DFT-HSE06 gives LaPt2SbAs (P4/nmm) a theoretical band gap of 0.00 eV.
DFT-HSE06 gives PtZr$_{3}$S$_{6}$Se$_{2}$ (R-3m) (ε_[0001] = +0.8%, uniaxial) a theoretical band gap of 1.07 eV.
DFT-r2SCAN gives MnTe (P6$_{3}$/mmc) (+2% (0001) biaxial strain) a largest spin moment on one atom of 4.161 μB. In the lab, unstrained MnTe (P63/mmc) shows an ordered moment of 4.62 μB (single crystal, for Mn, 2 K, single-crystal neutron diffraction).
DFT-HSE06 predicts that ordered In$_{0.5}$Ga$_{0.5}$S$_{0.5}$Te$_{0.5}$ (Ima2) (external pressure of 4.5 GPa) has a volume of 24.1 Å³ per atom.
DFT (LDA) predicts that U2RuGa8 (P4/mmm) (+0.8% uniaxial strain along [001]) (remark: not the ground state) has a density of states within about 0.4 eV of the Fermi level of 1.212 states/eV per atom and a spin polarisation near the Fermi level of 22.35 %.
DFT-HSE06 predicts that TaWO$_{5}$ (C2/c) has a theoretical band gap of 0.00 eV.
optB88-vdW predicts that Ag2SiSeTe2 (Cmc21) has a theoretical band gap of 0.28 eV.
DFT-PBEsol gives NdSF (P4/nmm) a net magnetic moment of 1.00 μB per atom.
TASK predicts that CuNi$_{3}$Au$_{3}$In$_{3}$ (P3m1) has a theoretical band gap of 0.00 eV.
DFT-HSE06 gives stannite-type CuMn$_{2}$InSe$_{4}$ (I-42m) (ε_[110] = +1%, uniaxial) a theoretical band gap of 1.87 eV.
DFT-HSE06 gives SrAgBi (P-6m2) a theoretical band gap of 0.00 eV.
LDA+U gives V$_{3}$SnO$_{8}$ (P2) a largest spin moment on one atom of 1.065 μB.
DFT-r2SCAN predicts that CaAl$_{2}$Po$_{4}$ (I422) has a volume of 34.7 Å³ per atom.
PBEsol+DMFT predicts that FeAlGe (I4mm) has a largest lasting moment of a d shell in the paramagnet of 0.720 μB, a largest instantaneous moment of a d shell of 1.762 μB and a mass enhancement of the quasiparticles of 2.457.
DFT-HSE06 gives Ba$_{2}$MnO$_{3}$ (P-3m1) (external pressure of 16 GPa) a volume of 15.0 Å³ per atom. Experiment gives Ba2MnO3 (Cc) at ambient pressure a volume of 17.88 Å³/atom (diffraction).
MACE-MPA-0 (machine-learned potential) predicts that Hf$_{2}$Ni$_{2}$AlAs (I-42d) (ε_[001] = +2%, uniaxial) has an energy relative to the unstrained cell of 3.335 meV/atom and a uniaxial stress, positive in tension of 3.131 GPa.